Calculated properties

Sr2HfTiO6 [P4/mmm, no. 123] by GGA-PBE -> volume 13.3 Å³ per atom
KF [Fm-3m, no. 225] by GGA-PBE -> volume 19.8 Å³ per atom [lab value: volume 19.11 Å³/atom (diffraction)]
NbWSe4 [P-6m2, no. 187] by GFN1-xTB (tight binding) -> volume 18.3 Å³ per atom
ordered Mg0.6Zn0.4O [R-3m, no. 166], pressurized to 8 GPa by PET-MAD-S 1.6 (machine-learned potential) -> volume 9.1 Å³ per atom
NiPtCu [P3m1, no. 156] by GGA-PBE -> volume 13.1 Å³ per atom
AgCuSn [I4/mmm], +2% uniaxial strain along [110] by PET-MAD-S 1.6 (machine-learned potential) -> volume 18.5 Å³ per atom
BaMo6S8 [R-3], -1.5% biaxial strain in the (0001) plane by r²SCAN -> volume 19.5 Å³ per atom [lab value: unstrained BaMo6S8 (R-3): volume 19.54 Å³/atom (177 K, diffraction)]
LiSi2C4 [Amm2, no. 38] by GGA-PBE -> volume 12.5 Å³ per atom
θ-Al2O3 [C2/m], -3% biaxial strain in the (001) plane by SevenNet-l3i5 (machine-learned potential) -> volume 9.2 Å³ per atom [lab value: unstrained Al2O3 (C2/m): volume 9.37 Å³/atom (diffraction)]
Li3AlAs2Mo2O14 [P-1, no. 2] by SevenNet-0+D3(BJ) (machine-learned potential) -> volume 11.3 Å³ per atom [lab value: volume 11.31 Å³/atom (298 K, diffraction)]
Ba2InSbO6 [P4/mmm, no. 123] by DFT-LDA -> volume 13.9 Å³ per atom
Li3Fe4CoO8 [P-1, no. 2] by PBE+U -> volume 9.5 Å³ per atom